{"compound": "triclinic LiZrHTeO₆", "space_group": "P1", "method": "r2SCAN+rVV10", "mean atomic volume [A^3/atom]": 10.7}
{"compound": "rhombohedral MgMnF₆", "space_group": "R3̄", "method": "r2SCAN+U", "D_calc [g/cm3]": 3.43, "energy relative to competing phases [meV atom⁻¹]": -94, "experiment": "density = 3.39 g/cm³ (LiSbF6 type, X-ray density)"}
{"compound": "Mg3Ir3Ga2", "space_group": "R3m", "method": "r²SCAN", "D_calc [g/cm3]": 11.07, "atomisation energy per atom [eV atom⁻¹]": 4.43, "DOS at the Fermi level [per eV per atom]": 0.45}
{"compound": "cubic CdPd₃O₄", "space_group": "Pm3̄n", "method": "GGA-PBE", "calculated band gap Eg [eV]": 0.00}
{"compound": "hexagonal GdNiSb", "space_group": "P6₃/mmc", "method": "GGA-PBE", "largest atomic magnetic moment [μ_B]": 6.97, "magnetisation μ0M [T]": 1.26, "modulus of the electron spin polarization P(EF) [%]": 61, "energetic preference for ferromagnetism over the lowest-lying alternative ordering [meV per magnetic atom]": 4}
{"compound": "GdPdZnGa3", "space_group": "Cmcm", "method": "r2SCAN+rVV10", "D_calc [g/cm3]": 8.43, "energy relative to competing phases [meV atom⁻¹]": 44, "atomisation energy per atom [eV atom⁻¹]": 3.85, "DOS at the Fermi level [per eV per atom]": 0.26}
{"compound": "monoclinic AlCrO₂(OH)₂", "space_group": "Pm", "method": "r2SCAN+U", "magnetic moment per atom [μB per atom]": 0.00}
{"compound": "tetragonal SmCd₂Ga₂", "space_group": "I4/mmm", "method": "the Hubbard-I limit (on PBEsol, with multiplets scaled to measurement)", "E(empty 4f) − EF [eV]": 0.63, "mean lanthanide oxidation state in the Hubbard-I limit": 3}
{"compound": "trigonal RbFe(SeO₄)₂", "space_group": "P3̄", "method": "r2SCAN+U", "magnetic moment per atom [μB per atom]": 0.00}
{"compound": "trigonal Na₅ScO₂F₄", "space_group": "P3̄m1", "system": "compare: mixture", "method": "RPBE", "volume V from the Hammer–Hansen–Nørskov functional (RPBE) [A^3/atom]": 13.17, "ΔEf (RPBE) [eV atom⁻¹]": -2.640}
{"compound": "tetragonal TaCo₂Ni₇", "space_group": "P4/nmm", "method": "r²SCAN", "ΔEf [eV atom⁻¹]": -0.11}
{"compound": "scheelite-type strontium molybdate(VI)", "method": "r²SCAN", "D_calc [g/cm3]": 4.69, "energy relative to competing phases [meV atom⁻¹]": -271, "atomisation energy per atom [eV atom⁻¹]": 5.90, "experiment": "density = 4.662 g/cm³ (298 K)"}
{"compound": "tetragonal GdCoSi", "space_group": "P4/nmm", "method": "r²SCAN", "largest atomic magnetic moment [μ_B]": 7.21, "magnetisation μ0M [T]": 0.00, "modulus of the electron spin polarization P(EF) [%]": 0.0, "energetic preference for ferromagnetism over the lowest-lying alternative ordering [meV per magnetic atom]": -14}
{"compound": "monoclinic Sr₅SnBr₆", "space_group": "C2/m", "method": "DD-r2SCANH with spin-orbit coupling", "calculated band gap Eg [eV]": 2.18}
{"compound": "orthorhombic K₂NaLiO₂", "space_group": "Ibam", "method": "r²SCAN", "mean atomic volume [A^3/atom]": 14.6}
{"compound": "orthorhombic N₄S₄O₃", "space_group": "Fmm2", "method": "r2SCAN+D4", "ΔEf [eV atom⁻¹]": 0.21}
{"compound": "trigonal V₃H₅", "space_group": "P3̄m1", "system": "non-spin-polarized", "method": "r²SCAN", "ΔEf [eV atom⁻¹]": -0.19}
{"compound": "tetragonal EuThB₄C₄", "space_group": "P4/m", "method": "r²SCAN", "largest atomic magnetic moment [μ_B]": 6.65, "magnetisation μ0M [T]": 0.00, "modulus of the electron spin polarization P(EF) [%]": 0.0, "energetic preference for ferromagnetism over the lowest-lying alternative ordering [meV per magnetic atom]": -7}
{"compound": "hexagonal FeZn₃", "space_group": "P6₃/mmc", "method": "r²SCAN", "largest atomic magnetic moment [μ_B]": 2.72, "magnetisation μ0M [T]": 0.00, "modulus of the electron spin polarization P(EF) [%]": 0.0, "energetic preference for ferromagnetism over the lowest-lying alternative ordering [meV per magnetic atom]": -23.1}
{"compound": "Na2PtBr6", "space_group": "Fm-3m", "method": "HSE", "calculated Eg (direct) [eV]": 1.90}
{"compound": "triclinic RbGaGe₂S₆", "space_group": "P1", "method": "HSE", "calculated band gap Eg [eV]": 3.74}
{"compound": "triclinic AsO₂F", "space_group": "P1̄", "method": "r2SCAN+D4", "ΔEf [eV atom⁻¹]": -1.57}
{"compound": "monoclinic Ba₂Bi₂O₅", "space_group": "P2₁/c", "method": "r²SCAN", "calculated band gap Eg [eV]": 2.33}
{"compound": "MnFeCoSi", "space_group": "F-43m", "method": "r²SCAN", "first-step F₂ uptake by mass [%]": 2.4}
{"compound": "tetragonal Cs₄MoO₅", "space_group": "I4̄", "method": "r2SCAN+rVV10", "magnetic moment per atom [μB per atom]": 0.00}
{"compound": "tetragonal ordered Cs₀.₂₅Li₀.₇₅N₃", "space_group": "P4̄", "method": "r²SCAN", "ΔEf [eV atom⁻¹]": -0.09}
{"compound": "orthorhombic barium disilicate", "space_group": "Pnma", "method": "r²SCAN", "D_calc [g/cm3]": 3.76, "energy relative to competing phases [meV atom⁻¹]": -8, "atomisation energy per atom [eV atom⁻¹]": 6.37, "experiment": "density = 3.7 g/cm³ (sanbornite (β, orthorhombic))"}
{"compound": "rhombohedral Co₃Al₃Cr₂O₁₂", "space_group": "R3̄", "method": "r2SCAN+U", "largest atomic magnetic moment [μ_B]": 2.40, "magnetisation μ0M [T]": 0.00, "energetic preference for ferromagnetism over the lowest-lying alternative ordering [meV per magnetic atom]": -22}
{"compound": "hexagonal NaCaAs", "space_group": "P6̄2m", "method": "HSE", "mean atomic volume [A^3/atom]": 24.4}
{"compound": "orthorhombic rubidium copper trichloride", "space_group": "Pbcn", "method": "r²SCAN", "largest atomic magnetic moment [μ_B]": 0.58, "magnetisation μ0M [T]": 0.00, "energetic preference for ferromagnetism over the lowest-lying alternative ordering [meV per magnetic atom]": -4}
{"compound": "monoclinic NbVO₃(OH)", "space_group": "Cc", "method": "r2SCAN+U", "magnetic moment per atom [μB per atom]": 0.43}
{"compound": "rhombohedral Y₂Rh₃Si", "space_group": "R3̄m", "system": "compare: mixture", "method": "GGA-PBEsol", "V0 (PBEsol) [A^3/atom]": 16.83, "E_f (PBEsol) [eV atom⁻¹]": -0.983}